Computed values

MoWS3Se [P3m1] (2 + 2 superlattice) was studied in GFN1-xTB (tight binding), where its volume equals 17.7 Å³/atom.
BiCd4AsCl2 [P3m1] (1:1 superlattice) was studied in GGA-PBE, where its volume equals 33.4 Å³/atom.
Ga2InAlSbAs3 [R3m] (1:1 superlattice) was studied in GGA-PBE, where its volume equals 26.7 Å³/atom.
Within PET-MAD-S 1.6 (machine-learned potential), GaPd2LaSb [P4/nmm] (1:1 superlattice) is found to have a volume of 21.2 Å³/atom.
Zn2C2Co3Ni3 [R-3m] (1 + 1 superlattice) was studied in SevenNet-0 (machine-learned potential), where its volume equals 10.6 Å³/atom.
BaSrTaSnO6 [P4/mmm] (2 + 2 superlattice) was studied in MACE-MPA-0 (machine-learned potential), where its volume equals 14.5 Å³/atom.
SnIn3Cu2Au2 [Pmm2] was studied in GGA-PBE, where its volume equals 20.3 Å³/atom.
Within GGA-PBEsol, Sn2CuCoAg4 [Pm] (1:1 superlattice) is found to have a volume of 16.6 Å³/atom.
Within rev-vdW-DF2, Nb2S2TeSe [R3m] (2 + 2 superlattice) is found to have a volume of 22.0 Å³/atom.
Within EAM (force field), AgAu [P4/nmm] (2 + 2 superlattice) is found to have a volume of 17.0 Å³/atom.
Within PBE+SOC, WNb [Pm-3m] (1:1 superlattice) is found to have a volume of 17.0 Å³/atom.
NbTaZrHfSe8 [P2/m] (1:1 superlattice) was studied in r2SCAN+D3(BJ), where its volume equals 23.4 Å³/atom.
Within PBE+D3(BJ), MoNbSe2S2 [P3m1] (2:2 superlattice) is found to have a volume of 19.2 Å³/atom.
vacancy-ordered double perovskite SnRb2Cl6 was studied in GGA-PBE, where its volume equals 31.8 Å³/atom. When it is measured, the volume is 28.94 Å³/atom (diffraction).
Within r²SCAN, GeC3 [P-4m2] is found to have a volume of 8.6 Å³/atom.
AlCrNbC [P63mc] was studied in PET-OMat-S (machine-learned potential), where its volume equals 13.1 Å³/atom.
Within PBE+D3, SrBaO4 [Pmmn] (2:2 superlattice) is found to have a volume of 15.6 Å³/atom.
Within EAM (force field), Mo2Co3Pt3 [P-4m2] is found to have a volume of 13.7 Å³/atom.
WMoN2 [P3m1] (2:2 superlattice) was studied in PET-OMat-S (machine-learned potential), where its volume equals 10.2 Å³/atom.
Within r²SCAN, NaAgO [Pmmm] (1 + 1 superlattice) is found to have a volume of 15.3 Å³/atom. Experimentally, NaAgO (I-4m2) has a volume of 17.37 Å³/atom (diffraction).
La2Br3Cl3 [P-6] (1:1 superlattice) was studied in MS2, where its volume equals 28.9 Å³/atom.
SrGe2 [P6/mmm] was studied in LDA, where its volume equals 24.0 Å³/atom. In the lab, SrGe2 (P-3m1) shows a volume of 25.11 Å³/atom (diffraction).
AlScO3 [Pm-3m] was studied in r²SCAN, where its volume equals 9.4 Å³/atom. Experimentally, AlScO3 (Pnma) has a volume of 9.30 Å³/atom (293 K, diffraction).
B3 AlP was studied in WC, where its volume equals 20.8 Å³/atom.
MoWSe4 [P-6m2] was studied in SevenNet-0+D3(BJ) (machine-learned potential), where its volume equals 20.1 Å³/atom.
Within MACE-MPA-0 (machine-learned potential), HfZrSnSiO8 [Pmm2] (2 + 2 superlattice) is found to have a volume of 12.5 Å³/atom.
Within r²SCAN, MoWP2SbAs [Pm] (2:2 superlattice) is found to have a volume of 17.1 Å³/atom.
Within GGA-PBE, Bi2AgLiCs4 [C2/m] (1:1 superlattice) is found to have a volume of 46.3 Å³/atom.
Ni2SeS [P-6m2] (3:3 superlattice) was studied in PET-OMat-S (machine-learned potential), where its volume equals 14.4 Å³/atom.
AlGaNa2O4 [P-3m1] was studied in GGA-PBE, where its volume equals 12.1 Å³/atom.
Within GGA-PBE, Al2Ga2SiCO2 [P3m1] (1:1 superlattice) is found to have a volume of 14.9 Å³/atom.
Within PET-MAD-S 1.6 (machine-learned potential), InGaPBi [P3m1] is found to have a volume of 28.7 Å³/atom.